Calculated properties

At the r2SCANh level, BiCu16Ga15S16Te16 (P1) shows a calculated band-gap energy of 1.56 eV. At the DD-RSH-CAM with spin-orbit coupling level, wulfenite (PbMoO4) (I41/a) shows a calculated band-gap energy of 4.38 eV. According to HSE06, Ruddlesden-Popper barium orthoplumbate has a calculated band-gap energy of 2.43 eV. Experiment gives it an optical gap of 1.45 eV (from a Tauc plot, at an unstated temperature, by diffuse reflectance, on a powder). According to r²SCAN, Bi2Ni3Sb (Cmcm) has a calculated band-gap energy of 0.00 eV.